CsHgAsS3 (P21/c): calculated and measured properties

Volume. Calculations give 29.27 Å³/atom with r2SCAN+rVV10. Measurements give 29.06 Å³/atom (296 K, diffraction).